Calculated properties

formula & symmetry & case & method & remark & top optical phonon [cm⁻¹] & observed \\
\hline
ordered AlSb$_{0.5}$As$_{0.5}$ & P-4m2, #115 & - & SevenNet-l3i5 (machine-learned potential) & without LO-TO splitting & 330 & - \\
fluorite-type CoSi$_2$ & Fm-3m, #225 & +1% biaxial strain in the (001) plane & PW91 & without LO-TO splitting & 336 & - \\
Pb$_2$Si$_3$C$_3$Sn$_2$ & R3m, #160 & - & MACE-MPA-0 (machine-learned potential) & without LO-TO splitting & 671 & - \\
WO3 & Pm-3m & -1% uniaxial strain along [110] & DFT (PBE) & without LO-TO splitting & 585 & - \\
ordered Ga$_{0.75}$Al$_{0.25}$N & P3m1, #156 & +3% biaxial strain in the (0001) plane & r2SCAN meta-GGA & without LO-TO splitting & 756 & - \\
cubic SrTiO3 & Pm-3m & +2% biaxial strain in the (111) plane, other dimensions held & DFT (PBE) & without LO-TO splitting & 481 & unstrained SrTiO3 (cubic perovskite, Pm-3m): highest zone-centre phonon = 546.1 cm⁻¹ (single crystal, 300 K, FTIR reflectivity) \\
wurtzite InSb & P63mc & - & DFT (PBEsol) & without LO-TO splitting & 181 & InSb (zinc blende, F-43m): highest zone-centre phonon = 180 cm⁻¹ (Raman spectroscopy) \\
antifluorite Rb$_2$S & - & at 3 GPa & DFT (PBE) & without LO-TO splitting & 177 & - \\
wurtzite GaN & P63mc & - & DFT-LDA & without LO-TO splitting & 699 & highest zone-centre phonon = 692 cm⁻¹ (300 K, inelastic x-ray scattering) \\
intermetallic MgLi$_2$Sn & Fm-3m, #225 & - & PET-OMat-S (machine-learned potential) & without LO-TO splitting & 334 & - \\
ZrSSe & P3m1, #156 & -1.2% uniaxial strain along [11-20] & PBE+D3(BJ) & without LO-TO splitting & 313 & - \\
CdI2-type SnSe$_2$ & - & at 2 GPa & PBE+D3(BJ) & without LO-TO splitting & 244 & - \\
ordered Ga$_2$Sb$_{0.5}$P$_2$As$_{0.5}$ & R3m, #160 & - & PET-MAD-S 1.6 (machine-learned potential) & without LO-TO splitting & 362 & - \\
yttrium gallium aluminum nitride YGaAl$_2$N$_4$ & P3m1, #156 & - & MACE-MPA-0 (machine-learned potential) & without LO-TO splitting & 732 & - \\
silver sulfide Ag$_2$S & Cmcm, #63 & -1.2% biaxial strain in the (100) plane & DFT (PBEsol) & without LO-TO splitting & 288 & - \\
ScAlBN3 & P-3m1 & - & PET-OMat-S (machine-learned potential) & without LO-TO splitting & 1066 & - \\
titanium tantalum niobium nitride TiTaNbN$_3$ & P3m1, #156 & - & PET-OMAD-S (machine-learned potential) & without LO-TO splitting & 601 & - \\
SnZnPAs & Pmm2, #25 & -1% uniaxial strain along [010] & rev-vdW-DF2 & without LO-TO splitting & 299 & - \\
hafnium germanide Hf$_3$Ge$_2$ & P4/mbm, #127 & - & DFT (PBE) & without LO-TO splitting & 239 & - \\
scandium ruthenium palladium carbide Sc$_2$Ru$_3$Pd$_3$C$_2$ & P-4m2, #115 & - & DFT (PBE) & without LO-TO splitting & 604 & - \\
ordered CdSe$_{0.8}$Te$_{0.2}$ & Imm2, #44 & - & Stillinger-Weber (force field) & without LO-TO splitting & 255 & - \\
cubic InP & F-43m, #216 & - & DFT-LDA & without LO-TO splitting & 307 & highest zone-centre phonon = 305 cm⁻¹ (zinc blende, single crystal, 300 K, Raman scattering) \\
cubic NbC & - & - & r2SCAN meta-GGA & without LO-TO splitting & 511 & zone-centre TO phonon = 17 THz, or 567 cm⁻¹ (zone-centre optical mode, TO and LO not distinguished) \\
ordered GaAs$_{0.75}$P$_{0.25}$ & P-43m, #215 & on the lattice of In4As3P & DFT (PBEsol) & doubtful: the pseudopotential, basis or grid may have caused an error; without LO-TO splitting & 265 & - \\